First-principles data

Q: What does PET-OMat-S (machine-learned potential) give for cubic YTiF<sub>6</sub> (No. 225)?
A: The bulk modulus is 83 GPa.

Task: estimate the PBEsol result for rhombohedral Pb<sub>4</sub>SnSTe<sub>4</sub> (No. 160).
Answer: elastic Debye temperature 198.6 K

Task: estimate the PBEsol result for MoPtAl2 (P4/mmm) (remark: doubtful: differences from other cells or methods may come from unequal k-meshes, smearings or other settings; without LO-TO splitting).
Answer: top optical phonon 364 cm⁻¹

Q: What does PBEsol give for A15 niobium-tin?
A: The energy of formation is -0.22 eV per atom.
When NbSn0.3333 (alloy, Pm-3n) is measured, the formation enthalpy is -21.59 kJ/mol (298 K, Knudsen effusion mass spectrometry at high temperature).